DFT results

The (001) face of CoSc₂ (I4/mmm) (spin polarisation off) was studied in r2SCAN meta-GGA, where its surface energy equals 1.0 J/m². Within r2SCAN meta-GGA, Ga₃Fe₇ (C2/m) is found to have a compression modulus of 152 GPa. The (001) face of Ir₆VTi₅ (Immm) was studied in r2SCAN meta-GGA, where its electron work function equals 4.6 eV. lithium manganese arsenate (LiMnAsO₄) (Pnma) was studied in r²SCAN+U, where its shear modulus of elasticity equals 41 GPa and its Young modulus equals 106 GPa. Cd₄HgS₅ (R3m) was studied in derived from a search for surface states (r²SCAN+rVV10) (remark: may differ on a face or cut of like energy), where its surface-to-bulk band gap ratio (semilocal DFT) equals 100 %. The (001) face of K2NiF4-type strontium orthotitanate was studied in HSE06, as a correction to r²SCAN+U+rVV10, where its IP (HSE06) equals 4.75 eV and its electron affinity χ of the lowest-energy surface calculated with HSE06 equals 1.22 eV. As measured, ScAgO2 (R-3m) has an optical gap of 3.8 eV (powder, diffuse reflectance). Within HISS, 3R-ScAgO₂ is found to have a band gap calculated with HISS of 4.25 eV and a calculated HISS minimum direct gap minus fundamental gap of 0.48 eV. Mo₅Cu₄O₁₇ (P1̄) was studied in r²SCAN+U, where its shear modulus of elasticity equals 33 GPa and its Young modulus equals 89 GPa. The (21-31) surface of Na3AuSe2 (R-3c) was studied in r²SCAN+rVV10 (remark: may be polar), where its surface energy equals 0.5 J/m². A neutral O monovacancy in Ir₂Hg₂O₇ (Fd3̄m) (O-rich regime) was studied in r2SCAN meta-GGA, where its energy of formation equals 0.9 eV. The (011) face of Y₈Si₁₁ (Imm2) was studied in DFT (PBEsol), where its surface energy equals 1.3 J/m². Within DD-r²SCANH with spin-orbit coupling, SrAl2Sb2O7 (R32) is found to have a calculated bandgap energy of 5.7 eV. ZnNa₂GeS₄ (I4̄) was studied in HSE06 hybrid DFT, where its calculated direct band gap equals 3.65 eV. Within r2SCAN meta-GGA, Os3PtAl4 (Pmmm) is found to have a heat of formation of -0.7 eV per atom. Within DFT (PBEsol), Ir₂Bi₅O₁₂ (C2/m) (compare: mixture) is found to have a PBEsol equilibrium volume of 14.35 Å³ per atom, a PBEsol formation enthalpy ΔHf at 0 K of -1.113 eV per atom and a maximum local magnetic moment (PBEsol) of 0.00 μ_B. Within r²SCAN+U, magnesium dimolybdate (MgMo₂O₇) (P2₁/c) is found to have a heat of formation of -2.2 eV per atom. Within r2SCAN meta-GGA, CdCs₆Se₄ (P6₃mc) is found to have a heat of formation of -1.3 eV per atom. The (20-21) surface of Pt3Tl2 (P63/mmc) was studied in r2SCAN meta-GGA (remark: perhaps lowered by a distortion), where its surface energy equals 0.9 J/m². The (110) face of tetragonal calcium titanate perovskite was studied in r²SCAN+rVV10, where its surface energy equals 1.4 J/m². cubic perovskite thallium magnesium fluoride was studied in the study of doping limits (r²SCAN, against HSE06's band edges), where its depth of the n-type pinning level below the bottom of the conduction band equals 1.80 eV. NdCsO₂ (P6₃/mmc) was studied in HSEsol (remark: 4f levels left out), where its calculated bandgap energy equals 4.2 eV. Within r2SCAN meta-GGA, a F interstitial in Ni₃Fe₇ (C2/m) is found to have a F–host binding energy for a single guest atom of -0.18 eV, a partial atomic volume of a single added F atom of 14.8 Å³ and a net cell magnetic moment change ΔM for one added F atom of 0.17 μ_B. Within r²SCAN+rVV10, CdCu₂GeTe₃Se (Cm) is found to have a heat of formation of -0.2 eV per atom. Within DFT (PBEsol), Co₇Nb₆ μ phase (remark: the magnetic order is undecided) is found to have a magnetic moment per atom of 0.1 μ_B/atom. Within r2SCAN meta-GGA, the (102) surface of Ag16ScGa7B8S32 (I-4) is found to have a surface energy of 0.4 J/m². Within r2SCAN meta-GGA, PtRh₂Sm (R3̄m) is found to have an average volume per atom of 18 Å³ per atom. Within RPBE, the (0001) surface of SrCuBi (P63/mmc) (remark: on (0001), with the saddle 3.11 eV below the gas) is found to have a dissociative adsorption barrier of gas-phase O₂ (RPBE) of 0.00 eV. Pt₂MnSc (P4/mmm) was studied in r2SCAN meta-GGA, where its mass density equals 12.76 g/cm³, its energy above the lowest-energy combination of other phases equals -8 meV per atom, its crystal binding energy relative to isolated atoms equals 5.69 eV per atom and its electronic density of states at the Fermi level N(EF) equals 0.30 per eV per atom. Within r2SCAN meta-GGA, Pd₂NiAgO₆ (C2/m) is found to have a calculated direct band gap of 0.58 eV. Within HSE06 hybrid DFT, HfCu₂Ba₂Se₅ (C2/m) (elements: metals) is found to have a minimum anti-site pair energy of 1.15 eV. The (201) face of AgSe₂ (Pa3̄) was studied in r2SCAN meta-GGA, where its surface energy equals 0.4 J/m². Within r2SCAN meta-GGA, a neutral In monovacancy in In₃Zr₇N₂ (Cmmm) is found to have a change in net magnetic moment per vacancy of 2.01 μ_B.